r2SCAN predicts that trigonal HfTi₂C₃ (#164) has a N(E) within ~0.2 eV of E_F of 0.128 states/eV per atom.
revPBE+D3(BJ) gives the Se_{As} defect (site 4 of 5) in monoclinic In₆PAs₅ (#6) (1 out of 10) a computed energy of the lowest unoccupied state relative to the highest occupied state of 0.000 eV.
rev-vdW-DF2 predicts that the neutral S_{Hf} defect in trigonal HfSnS₄ (#164) (simulation box of 24 atoms) has an average displacement of first-nearest-neighbor atoms away from the defect site of -0.034 Å and a maximum host-atom displacement Δr_max of 0.216 Å.
PBE gives orthorhombic Ti₃Mo₅N₈ (#25) a N(E) within ~0.4 eV of E_F of 0.329 states/eV per atom.
PBE+D3(BJ) gives a sheet of MoReS4 (Pmmn) (1 layer) a ⟨d_NN⟩ of 2.389 Å, a separation of the outermost nuclei along the surface normal of 3.308 Å, a cell length a of 3.099 Å and a lattice parameter b of 5.490 Å.
MACE-MPA-0+D3(BJ) (machine-learned potential) gives the neutral V_{Sn} defect (site 2 of 2) in rhombohedral MgZnSn₂O₆ (#146) (40-atom host supercell, chemical potentials taken from the elemental phases) an energy of formation of 10.3 eV.
PBE gives the (110) surface of CdHgSe2 (Pmn21) (11.4 Å film) a surface energy per unit area of 0.2 J/m2.
r²SCAN+D3(BJ) predicts that rhombohedral AlGa₃AsP₃ (#160) has a computed energy band gap of 1.7 eV.
PBE+D3(BJ) gives rhombohedral CrSiTe₃ (#148) a cell length a of 6.751 Å, a lattice constant c of 19.89 Å, a mass density of 5.875 g/cm3, a ⟨d_NN⟩ of 2.521 Å and an average layer spacing d_avg of 6.628 Å. When CrSiTe3 (R-3) is measured, a = 6.772, c = 20.671 Å (layered rhombohedral, hexagonal setting, powder XRD) and the density is 5.621 g/cm³ (hexagonal, calculated from X-ray cell).
LDA gives Sn2CuAu (P-3m1) a N(E) within ~0.4 eV of E_F of 0.381 states/eV per atom.
MACE-MPA-0 (machine-learned potential) gives the Ta_{Mo} defect in hexagonal NbMoS₄ (#187) (1 out of 4) (remark: doubtful: it includes the strain energy of another functional's geometry) a substitutional energy of -0.7 eV.
r2SCAN gives the (100) surface of HfTiGeSi3 (C2) (4.3 Å film) a work function Φ of 4.3 eV.
PBE+D3(BJ) gives the S_{Br} defect in alpha-TiNBr (#59) (25% S-doped) a cell length a of 3.270 Å, a lattice parameter b of 3.945 Å, a lattice constant c of 8.213 Å, a mean dopant-site bond length (CN = 2) of 2.443 Å and a relative change in mean atomic volume of -2.415 %.
PBEsol predicts that triclinic SiO₂ (#1) has an ε(0) of 3. In experiments on SiO2 (amorphous), the static permittivity is 3.9 (298 K).
optB88-vdW gives the (110) surface plane of diamond cubic Si (#227) (slab thickness 11.5 Å, H-passivated) an EA of 3.8 eV.
PBE predicts that orthorhombic WVO₄ (#31) has a magnetic moment of 0.3 Bohr magnetons per atom.
SevenNet-0 (machine-learned potential) gives the neutral Ni_{Hf} defect (site 2 of 2) in cubic Hf₄Ni₄PbSi₃ (#215) (24-atom host supercell, chemical potentials taken from the elemental phases) an energy of formation of 2.6 eV.
SevenNet-0 (machine-learned potential) gives the (100) surface of AgCuS (Cmcm) (7.8 Å film) a surface energy per unit area of 0.1 J/m2.
PBE+D3(BJ) predicts that a sheet of SiSSe (P3m1) (3 layers) (remark: doubtful) has an EA of 5.7 eV.
rev-vdW-DF2 gives a two-dimensional crystal of orthorhombic CuAlSe₂ (#38) (N = 3 layers) a N(E) within ~0.2 eV of E_F of 0.198 states/eV per atom.
r2SCAN predicts that the In_{Ga} defect in orthorhombic GaAlPAs (#25) (1 out of 8) has a substitutional energy of 0.3 eV.
PBE+D3(BJ) predicts that In substituting for Zn in MgZnO2 (Cm) (under -1.5% of biaxial strain in the (10-10) plane ({211} on the underlying cubic axes), 1 in 9) (remark: doubtful: it includes the strain energy of another functional's geometry) has a substitutional energy of 1.3 eV.
EAM (force field) predicts that the (010) surface of Ta2W2Mo (Cm) (6.7 Å film) has a surface energy per unit area of 2.3 J/m2.
HSE06@PBE predicts that a sheet of Hf2ZrS6 (C2/m) (2 layers) has an ionization potential (IP) of 6.9 eV.